We ran a learned potential, on a structure that the potential relaxed and DFT didn't on Ta3PbC2 [R3m] and found that its volume by a learned potential, on a structure that it relaxed and DFT didn't is 14.19 Å³ per atom, its formation energy by a learned potential, on a structure that it relaxed and DFT didn't is -0.416 eV per atom and its energy above rivals by a learned potential, on a structure that it relaxed and DFT didn't is 200 meV per atom.
We ran a learned potential, on a structure that the potential relaxed and DFT didn't on orthorhombic IrFe$_5$B$_2$ [No. 38] and found that its volume by a learned potential, on a structure that it relaxed and DFT didn't is 10.33 Å³ per atom, its formation energy by a learned potential, on a structure that it relaxed and DFT didn't is -0.152 eV per atom and its energy above rivals by a learned potential, on a structure that it relaxed and DFT didn't is 39 meV per atom.
When hexagonal Na$_3$B$_4$C$_4$ [No. 187] is calculated with a learned potential, on a structure that the potential relaxed and DFT didn't, the volume by a learned potential, on a structure that it relaxed and DFT didn't is 10.15 Å³ per atom, the formation energy by a learned potential, on a structure that it relaxed and DFT didn't is -0.040 eV per atom and the energy above rivals by a learned potential, on a structure that it relaxed and DFT didn't is 100 meV per atom.
When trigonal SnIn$_2$ [No. 164] is calculated with a learned potential, on a structure that the potential relaxed and DFT didn't, the volume by a learned potential, on a structure that it relaxed and DFT didn't is 25.89 Å³ per atom, the formation energy by a learned potential, on a structure that it relaxed and DFT didn't is 0.030 eV per atom and the energy above rivals by a learned potential, on a structure that it relaxed and DFT didn't is 30 meV per atom.
We ran a learned potential, on a structure that the potential relaxed and DFT didn't on orthorhombic Al$_2$CoSc [No. 63] and found that its volume by a learned potential, on a structure that it relaxed and DFT didn't is 15.77 Å³ per atom, its formation energy by a learned potential, on a structure that it relaxed and DFT didn't is -0.543 eV per atom and its energy above rivals by a learned potential, on a structure that it relaxed and DFT didn't is 28 meV per atom.
We ran a learned potential, on a structure that the potential relaxed and DFT didn't on trigonal Ti$_3$GeTe$_6$ [No. 162] and found that its volume by a learned potential, on a structure that it relaxed and DFT didn't is 26.71 Å³ per atom, its formation energy by a learned potential, on a structure that it relaxed and DFT didn't is -0.614 eV per atom and its energy above rivals by a learned potential, on a structure that it relaxed and DFT didn't is 100 meV per atom.
When Ca2La3GeAs2N [Cmcm] is calculated with a learned potential, on a structure that the potential relaxed and DFT didn't, the volume by a learned potential, on a structure that it relaxed and DFT didn't is 24.21 Å³ per atom, the formation energy by a learned potential, on a structure that it relaxed and DFT didn't is -1.305 eV per atom and the energy above rivals by a learned potential, on a structure that it relaxed and DFT didn't is 16 meV per atom.
When trigonal ZnCuNiGe [No. 164] is calculated with a learned potential, on a structure that the potential relaxed and DFT didn't, the volume by a learned potential, on a structure that it relaxed and DFT didn't is 13.16 Å³ per atom, the formation energy by a learned potential, on a structure that it relaxed and DFT didn't is -0.153 eV per atom and the energy above rivals by a learned potential, on a structure that it relaxed and DFT didn't is 71 meV per atom.
When orthorhombic PdZr$_8$As [No. 38] is calculated with a learned potential, on a structure that the potential relaxed and DFT didn't, the volume by a learned potential, on a structure that it relaxed and DFT didn't is 21.55 Å³ per atom, the formation energy by a learned potential, on a structure that it relaxed and DFT didn't is -0.344 eV per atom and the energy above rivals by a learned potential, on a structure that it relaxed and DFT didn't is 145 meV per atom.
When orthorhombic RhFe$_5$B$_2$ [No. 38] is calculated with a learned potential, on a structure that the potential relaxed and DFT didn't, the volume by a learned potential, on a structure that it relaxed and DFT didn't is 10.32 Å³ per atom, the formation energy by a learned potential, on a structure that it relaxed and DFT didn't is -0.154 eV per atom and the energy above rivals by a learned potential, on a structure that it relaxed and DFT didn't is 52 meV per atom.
When W3Si5As [P4/nmm] is calculated with a learned potential, on a structure that the potential relaxed and DFT didn't, the volume by a learned potential, on a structure that it relaxed and DFT didn't is 14.11 Å³ per atom, the formation energy by a learned potential, on a structure that it relaxed and DFT didn't is -0.209 eV per atom and the energy above rivals by a learned potential, on a structure that it relaxed and DFT didn't is 58 meV per atom.
When orthorhombic Na$_4$K$_3$Te$_2$ [No. 59] is calculated with a learned potential, on a structure that the potential relaxed and DFT didn't, the volume by a learned potential, on a structure that it relaxed and DFT didn't is 44.34 Å³ per atom, the formation energy by a learned potential, on a structure that it relaxed and DFT didn't is -0.695 eV per atom and the energy above rivals by a learned potential, on a structure that it relaxed and DFT didn't is 95 meV per atom.
We ran a learned potential, on a structure that the potential relaxed and DFT didn't on LaInSe [P4/nmm] and found that its volume by a learned potential, on a structure that it relaxed and DFT didn't is 27.88 Å³ per atom, its formation energy by a learned potential, on a structure that it relaxed and DFT didn't is -1.404 eV per atom and its energy above rivals by a learned potential, on a structure that it relaxed and DFT didn't is 145 meV per atom.
When trigonal Ni$_9$Sr [No. 147] is calculated with a learned potential, on a structure that the potential relaxed and DFT didn't, the volume by a learned potential, on a structure that it relaxed and DFT didn't is 14.92 Å³ per atom, the formation energy by a learned potential, on a structure that it relaxed and DFT didn't is 0.032 eV per atom and the energy above rivals by a learned potential, on a structure that it relaxed and DFT didn't is 45 meV per atom.
We ran a learned potential, on a structure that the potential relaxed and DFT didn't on orthorhombic GaTi$_6$SbH$_2$ [No. 47] and found that its volume by a learned potential, on a structure that it relaxed and DFT didn't is 14.07 Å³ per atom, its formation energy by a learned potential, on a structure that it relaxed and DFT didn't is -0.396 eV per atom and its energy above rivals by a learned potential, on a structure that it relaxed and DFT didn't is 57 meV per atom.
When tetragonal TaTl$_2$PN$_4$ [No. 82] is calculated with a learned potential, on a structure that the potential relaxed and DFT didn't, the volume by a learned potential, on a structure that it relaxed and DFT didn't is 16.05 Å³ per atom, the formation energy by a learned potential, on a structure that it relaxed and DFT didn't is -0.334 eV per atom and the energy above rivals by a learned potential, on a structure that it relaxed and DFT didn't is 162 meV per atom.
We ran a learned potential, on a structure that the potential relaxed and DFT didn't on triclinic PNOF$_6$ [No. 1] and found that its volume by a learned potential, on a structure that it relaxed and DFT didn't is 11.78 Å³ per atom, its formation energy by a learned potential, on a structure that it relaxed and DFT didn't is -2.143 eV per atom and its energy above rivals by a learned potential, on a structure that it relaxed and DFT didn't is -85 meV per atom.
When monoclinic FeRe$_2$W$_2$B$_4$ [No. 12] is calculated with a learned potential, on a structure that the potential relaxed and DFT didn't, the volume by a learned potential, on a structure that it relaxed and DFT didn't is 10.04 Å³ per atom, the formation energy by a learned potential, on a structure that it relaxed and DFT didn't is -0.254 eV per atom and the energy above rivals by a learned potential, on a structure that it relaxed and DFT didn't is 82 meV per atom.
When hexagonal Os$_2$Tc$_2$C [No. 194] is calculated with a learned potential, on a structure that the potential relaxed and DFT didn't, the volume by a learned potential, on a structure that it relaxed and DFT didn't is 12.28 Å³ per atom, the formation energy by a learned potential, on a structure that it relaxed and DFT didn't is -0.030 eV per atom and the energy above rivals by a learned potential, on a structure that it relaxed and DFT didn't is 37 meV per atom.
When monoclinic WNb$_2$AlO$_8$ [No. 7] is calculated with a learned potential, on a structure that the potential relaxed and DFT didn't, the volume by a learned potential, on a structure that it relaxed and DFT didn't is 10.73 Å³ per atom, the formation energy by a learned potential, on a structure that it relaxed and DFT didn't is -2.713 eV per atom and the energy above rivals by a learned potential, on a structure that it relaxed and DFT didn't is 72 meV per atom.
When LaVCrBeB5 [Cm] is calculated with a learned potential, on a structure that the potential relaxed and DFT didn't, the volume by a learned potential, on a structure that it relaxed and DFT didn't is 10.12 Å³ per atom, the formation energy by a learned potential, on a structure that it relaxed and DFT didn't is -0.478 eV per atom and the energy above rivals by a learned potential, on a structure that it relaxed and DFT didn't is 86 meV per atom.
When trigonal RhAl$_2$Pt$_2$O$_6$H [No. 156] is calculated with a learned potential, on a structure that the potential relaxed and DFT didn't, the volume by a learned potential, on a structure that it relaxed and DFT didn't is 9.79 Å³ per atom, the formation energy by a learned potential, on a structure that it relaxed and DFT didn't is -1.818 eV per atom and the energy above rivals by a learned potential, on a structure that it relaxed and DFT didn't is 56 meV per atom.
We ran a learned potential, on a structure that the potential relaxed and DFT didn't on hexagonal MgLi$_4$C$_{18}$As [No. 187] and found that its volume by a learned potential, on a structure that it relaxed and DFT didn't is 9.81 Å³ per atom, its formation energy by a learned potential, on a structure that it relaxed and DFT didn't is -0.096 eV per atom and its energy above rivals by a learned potential, on a structure that it relaxed and DFT didn't is 54 meV per atom.
When tetragonal CdW$_2$V$_2$Ti$_2$ [No. 139] is calculated with a learned potential, on a structure that the potential relaxed and DFT didn't, the volume by a learned potential, on a structure that it relaxed and DFT didn't is 15.92 Å³ per atom, the formation energy by a learned potential, on a structure that it relaxed and DFT didn't is -0.018 eV per atom and the energy above rivals by a learned potential, on a structure that it relaxed and DFT didn't is 60 meV per atom.
We ran a learned potential, on a structure that the potential relaxed and DFT didn't on trigonal NiMg$_3$As$_2$ [No. 164] and found that its volume by a learned potential, on a structure that it relaxed and DFT didn't is 17.34 Å³ per atom, its formation energy by a learned potential, on a structure that it relaxed and DFT didn't is -0.323 eV per atom and its energy above rivals by a learned potential, on a structure that it relaxed and DFT didn't is 338 meV per atom.
When tetragonal NbTiTe [No. 129] is calculated with a learned potential, on a structure that the potential relaxed and DFT didn't, the volume by a learned potential, on a structure that it relaxed and DFT didn't is 21.07 Å³ per atom, the formation energy by a learned potential, on a structure that it relaxed and DFT didn't is -0.494 eV per atom and the energy above rivals by a learned potential, on a structure that it relaxed and DFT didn't is 75 meV per atom.
When rhombohedral Re$_3$B [No. 167] is calculated with a learned potential, on a structure that the potential relaxed and DFT didn't, the volume by a learned potential, on a structure that it relaxed and DFT didn't is 12.78 Å³ per atom, the formation energy by a learned potential, on a structure that it relaxed and DFT didn't is 0.082 eV per atom and the energy above rivals by a learned potential, on a structure that it relaxed and DFT didn't is 269 meV per atom. In the lab, Re3B (Cmcm) shows a volume of 12.21 Å³/atom (diffraction).
We ran a learned potential, on a structure that the potential relaxed and DFT didn't on Be2ScN2 [P-3m1] and found that its volume by a learned potential, on a structure that it relaxed and DFT didn't is 8.09 Å³ per atom, its formation energy by a learned potential, on a structure that it relaxed and DFT didn't is -1.290 eV per atom and its energy above rivals by a learned potential, on a structure that it relaxed and DFT didn't is 181 meV per atom.
When Ba3Be2ZrO6S [Fd-3m] is calculated with a learned potential, on a structure that the potential relaxed and DFT didn't, the volume by a learned potential, on a structure that it relaxed and DFT didn't is 18.39 Å³ per atom, the formation energy by a learned potential, on a structure that it relaxed and DFT didn't is -3.155 eV per atom and the energy above rivals by a learned potential, on a structure that it relaxed and DFT didn't is 67 meV per atom.
We ran a learned potential, on a structure that the potential relaxed and DFT didn't on cubic Co$_3$Hf [No. 221] and found that its volume by a learned potential, on a structure that it relaxed and DFT didn't is 12.86 Å³ per atom, its formation energy by a learned potential, on a structure that it relaxed and DFT didn't is -0.187 eV per atom and its energy above rivals by a learned potential, on a structure that it relaxed and DFT didn't is 92 meV per atom.
When YAlSi [Cmcm] is calculated with a learned potential, on a structure that the potential relaxed and DFT didn't, the volume by a learned potential, on a structure that it relaxed and DFT didn't is 20.59 Å³ per atom, the formation energy by a learned potential, on a structure that it relaxed and DFT didn't is -0.448 eV per atom and the energy above rivals by a learned potential, on a structure that it relaxed and DFT didn't is 224 meV per atom. When it is measured, the volume is 19.57 Å³/atom (diffraction).
When tetragonal NiCoZrB$_2$C [No. 119] is calculated with a learned potential, on a structure that the potential relaxed and DFT didn't, the volume by a learned potential, on a structure that it relaxed and DFT didn't is 9.94 Å³ per atom, the formation energy by a learned potential, on a structure that it relaxed and DFT didn't is -0.461 eV per atom and the energy above rivals by a learned potential, on a structure that it relaxed and DFT didn't is 125 meV per atom.